Computed values

SCAN run on MnPtSe2 (P-3m1) finished: theoretical band gap = 0.00 eV
PBE+D3(BJ) run on GeSSe (P3m1) (remark: without LO-TO splitting) finished: highest zone-center phonon = 348 cm-1
DFT-LDA run on Hf3Zr2S5Te5 (P3m1), +1% biaxial strain in the (0001) plane (remark: doubtful) finished: density of states within about 0.4 eV of the Fermi level = 0.212 states/eV per atom
RPBE run on Pb4SnSe5 (I4/mmm), biaxially strained by -1% in the (001) plane finished: energy relative to the unstrained cell = 2.175 meV/atom, mean in-plane stress, positive in tension = -1.157 GPa
GGA-PBE run on Sr2TiSnO6 (Fm-3m), at the lattice parameters of Sr2ZrSnO6 finished: theoretical band gap = 2.64 eV
GGA-PBEsol run on wurtzite AlP (P63mc), at 2 GPa finished: lowest optical phonon at the zone centre (negative if imaginary) = 93.64 cm⁻¹, mean electronic relative permittivity = 8.396 [observed: AlP (F-43m) at ambient pressure: electronic permittivity = 7.54]
PBE0@PBE run on ordered Mg0.25Cd0.25Zn0.5Se (Pm) finished: theoretical band gap = 2.98 eV
GGA-PBE run on YScInN3 (Imm2), biaxially strained by -0.8% in the (001) plane finished: theoretical band gap = 1.13 eV
SCAN run on NaBaCeAsO6 (F-43m) (remark: doubtful: it includes the strain energy of another functional's geometry) finished: formation energy = -2.60 eV/atom
PBE+U run on Li5Fe2Mn5O12 (C2) finished: magnetic moment = 0.17 μB/atom
GGA-PBE run on hexagonal tungsten silicide (P6222) (remark: without LO-TO splitting) finished: highest zone-center phonon = 406 cm-1 [observed: WSi2 (I4/mmm): highest zone-centre phonon = 450 cm⁻¹ (film, Raman scattering)]
WC+U run on AgCuCr2O4 (C2/m), shear strain of +6.75% between the [100] and [010] directions finished: magnetic moment = 0.75 μB/atom
DFT-LDA run on Mn3Ni2AgP3 (Amm2) (remark: doubtful: it includes the strain energy of another functional's geometry) finished: formation energy = -0.28 eV/atom
PW91 run on alpha-PbO2-type germanium(IV) oxide finished: electron effective mass = 0.20 m_e
PBE+SOC run on LuPt5 (P6/mmm) finished: theoretical band gap = 0.00 eV
HSE06@PBE run on α-MoCl3 (C2/m), -1.2% biaxial strain in the (001) plane finished: magnetic moment = 0.00 μB/atom
GGA-PBE run on MoSiC2 (P-4m2) finished: lowest optical phonon at the zone centre (negative if imaginary) = 204.7 cm⁻¹
r²SCAN run on Ti2Si3C5 (R3m), -1.2% biaxial strain in the (0001) plane (remark: doubtful) finished: hole mass (harmonic mean over directions) = 0.732 m_e
GGA-PBEsol run on AgTe (P63/mmc) finished: density of states within about 0.2 eV of the Fermi level = 0.623 states/eV per atom, mean Fermi velocity = 6.137 10⁵ m/s
GGA-PBE run on Y2GeSiO7 (Cm), uniaxial [001] strain of +0.75% (remark: doubtful) finished: hole mass (harmonic mean over directions) = 3.284 m_e
PET-MAD-S 1.6 (machine-learned potential) run on CoNiSi4 (P4/mmm) finished: volume = 12.6 Å³/atom
GGA-PBEsol run on TiNbRu4Al2 (P4/mmm) finished: density of states within about 0.2 eV of the Fermi level = 0.567 states/eV per atom
GFN1-xTB (tight binding) run on 3R-tungsten(IV) sulfide, uniaxial [0001] strain of +1% (remark: doubtful) finished: electron effective mass = 0.60 m_e
revPBE run on TaWMoAs3 (P3m1) finished: density of states within about 0.2 eV of the Fermi level = 0.507 states/eV per atom
PET-OMAD-S (machine-learned potential) run on HgIn (R-3m), (0001) biaxial strain, ε_∥ = +2.4%, ε_⊥ = 0 finished: energy relative to the unstrained cell = 6.414 meV/atom, mean in-plane stress, positive in tension = 1.627 GPa
GGA-PBEsol run on Hf4ZrW3C8 (Cm), -2.4% biaxial strain in the (001) plane finished: lattice constant a = 20.33 Å, lattice constant b = 3.109 Å, lattice constant c = 5.632 Å, density = 13.60 g/cm³, mean distance to the nearest neighbour = 2.186 Å, shortest distance from W to its first shell of neighbours = 2.113 Å
PET-OMat-S (machine-learned potential) run on ordered AlP0.6Sb0.4 (R3m) (remark: without LO-TO splitting) finished: highest zone-center phonon = 425 cm-1
PBE+U run on Cs2Al2V2O9 (P-1) finished: magnetic moment = 0.00 μB/atom
r²SCAN run on YGa2BN4 (P3m1), at the lattice parameters of ScGa2BN4 finished: mean distance to the nearest neighbour = 1.799 Å, mean distance from the Y site to its 4 nearest neighbours = 2.104 Å
GGA-PBE run on MnCuCd2 (P4/mmm), +2.4% biaxial strain in the (001) plane finished: volume = 17.3 Å³/atom
GGA-PBE run on InGaP2 (P-4m2), on the lattice of InGaAs2 finished: shear modulus (Hill average) = 32.22 GPa, Young's modulus (Hill average) = 71.87 GPa, elastic constant C11 = 78.36 GPa, elastic constant C12 = 1.49 GPa, elastic constant C13 = 13.73 GPa, elastic constant C33 = 65.73 GPa
GGA-PBE run on cubic strontium hafnium oxide (Pm-3m) finished: volume = 14.4 Å³/atom